DFT results

DFT-r2SCAN run on hexagonal TiTa₂Co₉ in P6₃/mmc, ISPIN = 1 finished: crystal density = 11.33 g/cm3, atomisation energy per atom = 5.32 eV/atom, Fermi-level density of states = 0.753 per eV per atom
r2SCAN+rVV10 run on LaNbSe4 in I-42m finished: cell volume per atom = 30 Å^3/atom
DFT-r2SCAN run on tetragonal Fe₉Ni₂Pt₅ in P4/mmm finished: cell volume per atom = 13 Å^3/atom
DFT-r2SCAN run on tetragonal Sr₃Ti₂VN₆ in P4/nmm finished: shear modulus = 51 GPa, elastic modulus = 137 GPa
DFT-r2SCAN run on hexagonal HfMnZn₂ in P6₃mc finished: maximum atomic magnetic moment μ_max = 3.98 μB, μ0M = 0.00 T, absolute value of the spin polarization at EF = 0.00 %, energy by which FM order is favored over the best competing order = -40 meV per magnetic atom
DFT-r2SCAN run on tetragonal ZrTcO₄ in I4₁md finished: ΔHf = -2.6 eV/atom
DFT-r2SCAN run on tetragonal MnCoIr₂ in P4/mmm finished: magnetic moment per atom = 0.3 μ_B/atom
DFT-r2SCAN run on rhombohedral Cs₂SrSi₄ in R3 finished: ΔHf = -0.2 eV/atom
DFT-r2SCAN run on cubic cobalt(II) sulfide in Pa-3 finished: cell volume per atom = 17 Å^3/atom; vs experiment: CoS (P63/mmc): volume = 12.66 Å³/atom (diffraction)
r2SCAN+rVV10 run on monoclinic RaRhCuH₆ in C2/m finished: magnetic moment per atom = 0.0 μ_B/atom
DFT-r2SCAN run on A15 V₃Ni finished: K0 = 202 GPa
r2SCAN+rVV10 run on monoclinic CsBiSe₂ in C2/c finished: magnetic moment per atom = 0.0 μ_B/atom
DFT-r2SCAN run on monoclinic Mg₃NbO₅ in C2/m finished: calculated band gap Eg = 1.7 eV
r2SCAN+DMFT at 600 K with a fixed double counting, paramagnetic run on Li3Co2Pt7Ga4 in P4/nmm, double counting: fixed, bands: r2scan, kelvin: 600 finished: PM-state E_gap (DMFT) = 0.0 eV, largest long-lived local moment along one axis in paramagnetic DMFT = 1.22 μB, largest equal-time local moment along one axis in DMFT = 1.75 μB
DFT-HSE06 run on Cd3NiCr8S16 in Cc finished: calculated lowest direct bandgap = 1.85 eV
DFT-PBEsol run on monoclinic Sr₇Nb₅O₁₈ in P2₁/c finished: ΔHf = -2.9 eV/atom